First-principles data

Task: estimate the vdW-DF3-opt1 result for AlGaSSe$_{2}$ in Cm (ordering with Cm symmetry, 57% of pairs unlike) (remark: doubtful: it includes the strain energy of another functional's geometry).
Answer: relative energy E$_{rel}$ (reference: Cc ordering) -1.337 meV per atom

Q: What does LDA give for C$_{9}$H$_{8}$BrNO in P-1?
A: The computed smallest direct gap is 2.711 eV.

Q: What does HSE03 give for CoNi$_{5}$ in P4/mmm ((001) plane strained biaxially by +1.5%, remaining dimensions unchanged)?
A: The computed band gap is 0.00 eV.

Task: estimate the vdW-DF3-opt2 result for C4H20B4Cl2N2O6 in P-1 (at 2 GPa).
Answer: computed band gap 3.79 eV

Task: estimate the r²SCAN+D3(BJ) result for C$_{6}$H$_{10}$Cl$_{4}$N$_{4}$Ni in P-1.
Answer: computed smallest direct gap 1.296 eV

Task: estimate the HSE result for RbKZnTe in F-43m.
Answer: computed smallest direct gap 2.280 eV

As measured, CaSiN2 (Pbca) has a volume of 12.11 Å³/atom (150 K, diffraction).
Task: estimate the LAK result for CaSiN$_{2}$ in I-42d.
Answer: atomic volume 12.1 Å³/atom

Task: estimate the MACE-MPA-0 (machine-learned potential) result for Nb$_{2}$Fe$_{3}$Co in P6$_{3}$/mmc.
Answer: frequency of the lowest Γ-point optical mode (negative values denote imaginary frequencies) 77.62 cm-1

Q: What does HSE give for Mg4Sn3GeSb8 in P1?
A: The computed band gap is 0.94 eV.

Q: What does DD-r²SCANH give for Ba$_{3}$HfMn$_{2}$O$_{9}$ in P-3m1 (+4.5% [0001]/[11-20] shear strain)?
A: The net spin moment is 0.00 μB per atom.

Q: What does GW (G₀W₀@r²SCAN) give for InGaSSe in R3m?
A: The computed smallest direct gap is 1.789 eV.

Task: estimate the rVV10 result for C$_{7}$H$_{8}$O$_{2}$Te in P-1 (under uniaxial strain of -1.5% in the [010] direction).
Answer: ΔE vs. the undeformed cell 0.254 meV per atom and uniaxial stress (tension positive) -0.434 GPa

Q: What does rVV10 give for FeOCl in P2/c?
A: The average nearest-neighbor distance at the 2-coordinate Cl site is 2.370 Å.

Q: What does MACE-MPA-0 (machine-learned potential) give for MoAg$_{7}$ in I4/mmm (remark: not the ground state)?
A: The bulk modulus is 89 GPa.

When unstrained Cu3As2O8 (P21/c) is measured, the volume is 11.89 Å³/atom (diffraction).
Task: estimate the PET-OMat-S (machine-learned potential) result for Cu$_{3}$As$_{2}$O$_{8}$ in P-1 (under uniaxial strain of -1.5% in the [100] direction) (remark: not the ground state).
Answer: atomic volume 12.8 Å³/atom

Q: What does PBEsol+DMFT give for Hf$_{2}$CoAl$_{3}$ in Cmmm (in the Ti$_{2}$CoAl$_{3}$ lattice)?
A: The maximum long-time d-shell magnetic moment in the paramagnetic phase is 0.398 μB, the maximum instantaneous local moment of a d shell is 1.480 μB and the m*/m$_{band}$ is 1.311.

Task: estimate the r²SCAN+D3(BJ) result for AgH$_{4}$C$_{2}$N$_{3}$Se$_{2}$ in P2$_{1}$/c.
Answer: E$_{f}$ -0.07 eV atom⁻¹

Q: What does rSCAN give for epsilon-FeSi-type NiSi?
A: The electronic DOS in a window of about ±0.2 eV centered on the Fermi energy is 0.311 states/eV per atom.

Q: What does r²SCAN-L give for CoPt$_{2}$Cu$_{3}$ in Pmmm (+1.5% biaxial strain parallel to (001))?
A: The electronic DOS in a window of about ±0.2 eV centered on the Fermi energy is 0.570 states/eV per atom, the spin polarisation of the electronic states near the Fermi level is -36.93 % and the maximum site-projected spin moment is 1.940 μB.

Task: estimate the HSE result for ScU$_{3}$Cu$_{8}$Si$_{8}$ in I4mm (+3% biaxial strain parallel to (001)).
Answer: net spin moment 0.32 μB per atom

Task: estimate the GGA-PBEsol result for NaLiTa$_{2}$O$_{6}$ in R3 (ordering with R3 symmetry, 50% of pairs unlike).
Answer: atomic volume 12.2 Å³/atom

Task: estimate the HISS result for YMn3In9 in C2/m.
Answer: computed band gap 0.00 eV

Task: estimate the r²SCAN result for TiHf$_{2}$VO$_{8}$ in C222 (+2% biaxial strain parallel to (100)).
Answer: maximum first-shell V–neighbour separation r$_{max}$ 1.977 Å and (100) out-of-plane strain -2.328 %

Task: estimate the TASK result for NaScSe$_{2}$ in P3m1.
Answer: computed band gap 2.49 eV